Crystal  Symmetry  System  Method  Remark  Calculated band gap Eg [eV]  experiment
Rh5Cu  C2/m, no. 12  (100) slab, 11.9 Å thick  HSE06 hybrid DFT  -  0.00  -
LaCrSe3  Pnma, no. 62  (010) slab, 7.9 Å thick  HSE06 hybrid DFT  -  0.92  -
Mg2Pd3Zn  P4/mmm  -  r2SCAN-L  -  0.00  -
PbCl2F  I4/mmm, no. 139  -  HSE06 hybrid DFT  -  1.61  -
AlGaS2F2  Pm  -  r2SCAN+D3(BJ)  -  4.11  -
Ti4CO5  C2/m, no. 12  (100) slab, 12.2 Å thick  PBEsol+DMFT  -  0.00  -
Y2Pt6P  R-3m  (10-11) surface, 14.0 Å film  HSE06 hybrid DFT  -  0.00  -
CaFeC  -  (100) film, about 12 Å thick (on the ordered crystal's own axes), with Y for the outermost Ca  PBEsol+DMFT  -  0.00  -
CdMn2Br6  P-31m, no. 162  sheet, 2 layers thick  HSE06 hybrid DFT  -  4.12  -
BaInGa2Ge  C2  (100) surface, 4.8 Å film  HISS+SOC  -  0.00  -
V4W5  C2/m  (001) surface, 6.5 Å film  r2SCAN meta-GGA  -  0.00  -
Cs2AgAuTe2  P-6m2  (11-20) surface, 9.5 Å film  HSE12  -  2.81  -
RbAlSbH  R3m, no. 160  -  DFT (PBEsol)  -  1.79  -
AuCu8  -  (101) film, film thickness ~10 Å, {311}-oriented with respect to the parent cubic axes, Ag in place of the outermost Cu  HSE06 hybrid DFT  -  0.00  -
Cs2Ca2PSb  P4mm, no. 99  -  r2SCAN0  -  3.19  -
CdHgOSe  Pca2_1, no. 29  (100) slab, 10.0 Å thick  HSE06 hybrid DFT  -  1.14  -
alpha-anhydrous magnesium chloride  -  -  GW (G0W0 from r2SCAN)  -  8.55  band gap 9.2 eV
HfSSe  Cm  -  HSE06+D3  -  1.37  -
BTeS  P-1, no. 2  -  rVV10  -  0.17  -
MgCd3TeSe3  R3m  -  DSH  -  2.08  -
orthorhombic antiperovskite Ba3GeO  -  (100) slab, 11.3 Å thick  sX-LDA  doubtful: the gap is so narrow that the bands may be crossed or inverted  0.06  bulk Ba3GeO (orthorhombic inverse perovskite, Pnma): band gap 0.58 eV (ceramic, 300 K, diffuse reflectance)
FrLuSe2  R-3m  (11-20) surface, 8.2 Å film  DFT (PBEsol)  -  1.92  -
MgTi2Ir2  -  (101) film, about 11 Å thick (on the ordered crystal's own axes), with Rh for the outermost Ir  r2SCAN meta-GGA  -  0.00  -
UAg2Tl2Se4  C2/m, no. 12  (010) slab, 6.3 Å thick  PBEsol+SOC  -  0.00  -